DFT results

When ordered Cs0.5Rb0.5BiF4 (space group P2/m) (biaxial ε∥ = +1%, (010) plane) is calculated with PBEsol, the volume is 19.1 Å³/atom. We ran PBEsol on cubic lithium bismuthide (space group Fm-3m) and found that its volume is 18.6 Å³/atom. We ran PBE on MnP-type palladium monogermanide (space group Pnma) and found that its volume is 16.8 Å³/atom. Measurements on it find a volume of 15.75 Å³/atom (diffraction). When NbSnS2 (space group P63/mmc) (at 3 GPa) is calculated with PET-OMAD-S (machine-learned potential), the volume is 19.7 Å³/atom. In the lab, NbSnS2 (P63/mmc) at ambient pressure shows a volume of 20.78 Å³/atom (diffraction).